Computed values

At the r²SCAN level, Li2MgZnN2 (R3m) shows a magnetic moment of 0.00 μ_B/atom.
At the r2SCAN+rVV10 level, the (010) surface of C7H2N2S2F3 (P-1) shows a specific surface energy of 0.12 J m-2.
At the r²SCAN level, KFe2Al3Si2O10(OH)2 (P1) shows an elastic shear modulus of 33 GPa and a modulus of elasticity of 84 GPa.
According to AFQMC on the volume (with the RPA's size correction), gallium phosphate (C2221) has an equilibrium volume V0 from auxiliary-field QMC of 13.68 Å³/atom and an auxiliary-field quantum Monte Carlo correction to the volume of -2.0 %. When it is measured, the volume is 13.89 Å³/atom (diffraction).
According to the RPA on the volume (on r2SCAN's orbitals), LiYS2 (R-3m) has a volume in the random-phase approximation of 19.98 Å³/atom.
At the r²SCAN level, Ti8O13 (C2/m) (remark: the magnetic order is undecided) shows a magnetic moment of 0.06 μ_B/atom.
At the a learned potential, at 300 K with vibrations, on a structure that the potential relaxed and DFT didn't level, Ga-jadeite (NaGaSi2O6) shows a mean atomic volume at T = 300 K from a machine-learned force field with lattice vibrations of 10.44 Å³/atom. When NaGaSi2O6 (C2/c) is measured, the volume is 10.43 Å³/atom (295 K, diffraction).
At the r²SCAN level, Y2Fe5Ni3B2 (P6mm) shows a mass density of 7.03 g/cc, a formation energy ΔEcp relative to the most competing phases of 21 meV per atom, an energy of cohesion of 5.11 eV/atom and an electronic DOS g(EF) of 0.39 per eV per atom.
According to derived from r2SCAN and from AFQMC on cohesion (with the RPA's size correction), Mg5SeS4 (R-3m) has a volume-normalised AFQMC cohesive energy of 0.2169 eV/Å³.
According to HSE, Rb3SbSe3 (P213) has a calculated VBM–CBM gap of 3.13 eV.
According to r²SCAN, Fe7Al12 (1-11) (P-1) has a WF of 4.30 eV.
At the OFR2 level, Co3Ga3Ge (R-3m) shows a V/N of 12.8 Å³/atom.
According to r²SCAN, cadmium metaarsenate (0001) (P-31m) has a specific surface energy of 1.03 J m-2.
According to r²SCAN, PbGa4O7 (Pmn21) has an elastic shear modulus of 21 GPa and a modulus of elasticity of 53 GPa.
At the r²SCAN level, sodium oxide (Fm-3m) shows a mass density of 2.48 g/cc and an energy of cohesion of 3.02 eV/atom. Experiment gives Na2O (Fm-3m) a density of 2.36 g/cm³ and a cohesive energy of 210.8 kcal/mol (antifluorite).
According to r²SCAN, LiSiB (F-43m) has a magnetic moment of 0.00 μ_B/atom.
At the r²SCAN level, the (11-21) surface of ThMnCo4 (P-6m2) shows a specific surface energy of 1.91 J m-2.
At the r²SCAN level, BeGeN2 (Pna21) shows a bulk modulus of 208 GPa.
According to r2SCAN+rVV10, chondrodite Mg5Si2O8F2 has an E_f of -3.27 eV/atom.
According to diffusion Monte Carlo on cohesion (with LDA's fixed nodes, against r2SCAN), Cs2Ca2TeO6 (C2/m) has a cohesive energy correction ΔE_coh from diffusion quantum Monte Carlo of -0.16 eV/atom.
According to r²SCAN, LiNi2Ir (Cmmm) has an elastic shear modulus of 93 GPa and a modulus of elasticity of 240 GPa.
According to the RPA on formation and cohesion (on r2SCAN's orbitals), zirconium diarsenide (Pnma) has a RPA cohesive energy of 4.79 eV/atom.
According to r²SCAN, Zr3As2 (Pnma) has an E_f of -1.20 eV/atom.
At the HSE level, tetragonal lanthanum vanadate shows a calculated direct gap Eg^dir of 4.60 eV.